Simulation summary

crystal & space group & system & theory & average volume per atom [Å3/atom] & observed \\
\hline
Bi25 Cl27 O24 & Cmmm & NSP calculation & r²SCAN+rVV10 & 20.1 & - \\
Ca3 Cl2 Fe2 O5 & I4/mmm & - & r²SCAN+U & 14.4 & - \\
Co2 Li1 Mn3 O8 & Cm & - & DFT (r2SCAN) & 9.9 & - \\
MnSO$_{3}$·H$_{2}$O & C2 & - & r²SCAN+U & 11.5 & - \\
Fe1 La3 O5 & Pm & - & r²SCAN+U & 17.6 & - \\
BaNi(CO3)2 & R-3c & - & DFT (r2SCAN) & 12.2 & - \\
Al2 B1 La1 Os2 & P4/mmm & - & DFT (r2SCAN) & 16.9 & - \\
Be2 La1 Ni3 & P6/mmm & - & DFT (r2SCAN) & 12.9 & - \\
Ca1 Fe2 P2 & I4/mmm & - & DFT-PBEsol & 13.8 & volume = 14.84 Å³/atom (diffraction) \\
vanadyl molybdate (VMoO$_{5}$) & P4/n & - & r²SCAN+U+rVV10 & 12.6 & volume = 13.30 Å³/atom (diffraction) \\
TaRe2 & P63/mmc & - & DFT (r2SCAN) & 16.2 & - \\
ScZr2TaO8 & I-42m & - & DFT (r2SCAN) & 11.1 & - \\
Mg2AlO2(BO3) & P2/m & - & DFT (r2SCAN) & 9.2 & - \\
AgOCN & P21/m & - & DFT (r2SCAN) & 14.9 & volume = 14.89 Å³/atom (diffraction) \\
As1 Pb1 S1 Sn1 & P4/nmm & - & DFT (r2SCAN) & 26.2 & - \\
Mn2 Na1 O6 Sb1 & C2/m & - & DFT (r2SCAN) & 13.5 & - \\